- rhombohedral CsReF6 (R-3m, No. 166): LDA+U maximum local spin moment 1.479 μ_B
- tetragonal Fe2NiPb (P4/mmm, No. 123): PET-OMat-S (machine-learned potential) formation enthalpy 0.3 eV atom⁻¹
- trigonal ordered Zr0.75Ti0.25Bi (P3m1, No. 156): rSCAN N(E) within ~0.2 eV of E_F 0.579 states/eV per atom
- trigonal ScNb3C2P2 (P3m1, No. 156), ε = +1% along [1-100], all other strain components zero: PET-OMAD-S (machine-learned potential) E(ε) − E(0) 1.286 meV per atom, uniaxial stress (tension positive) 3.033 GPa
- tetragonal Ag7Au2 (I4/mmm, No. 139): PET-OMat-S (machine-learned potential) bulk elastic modulus 96 GPa
- hexagonal BaAlBO3F2 (P63/m, No. 176), at p = 8 GPa: r²SCAN volume per atom 11 Å³ per atom [experimental value: BaAlBO3F2 (P63/m) at ambient pressure: volume = 12.12 Å³/atom (diffraction)]
- tetragonal BiSO (I4/mmm, No. 139): LDA formation enthalpy -1.2 eV atom⁻¹
- rhombohedral Bi2SbGaS6 (R3m, No. 160), at p = 1.5 GPa: rVV10 conduction-band effective mass 0.25 m₀
- Fe3Ni2 (R-3m): HSE06 formation enthalpy 0.0 eV atom⁻¹
- tetragonal CrFe5Al4 (P4/mmm, No. 123): PBEsol (remark: doubtful) net magnetic moment μ 0.1 Bohr magnetons per atom
- tetragonal ordered Zr0.5Ti0.5O2 (P-421m, No. 113), uniaxially strained by +2% along [001]: evGW0@r²SCAN computed lowest direct band-gap energy E_dir 4.377 eV [experimental value: unstrained Zr0.5Ti0.5O2 (alloy, Pbcn): band gap = 3.65 eV (diffuse reflectance at room temperature)]
- CdS (Cmcm): HSE06 (remark: doubtful: it includes the strain energy of another functional's geometry) formation enthalpy -0.5 eV atom⁻¹ [experimental value: CdS (α, wurtzite, P63mc): formation enthalpy = -34.5 kcal/mol (298 K)]